ordered CdSe0.8Te0.2 in I-4, #82, (100) surface, film thickness 19.5 Å by HSE06 → calculated smallest direct gap 1.423 eV; vs observed: CdSe0.8Te0.2 (alloy, P63mc): band gap 1.56 eV (film, optical absorption)
ordered InAs0.5Sb0.5 in Pmc21, #26, (110) surface, film thickness 3.9 Å by HSEsol → calculated smallest direct gap 1.983 eV; vs observed: InAs0.5Sb0.5 (alloy, zinc blende, F-43m): band gap 0.11 eV (film, 5 K, magneto-infrared transmission)
Sr4SbBr5 in C2/m, #12, (100) surface, film thickness 9.2 Å by HSE06 → calculated smallest direct gap 2.333 eV
Cs5H4Br in C2/m, (100) surface, 13.2 Å film by HSE06 → calculated smallest direct gap 3.123 eV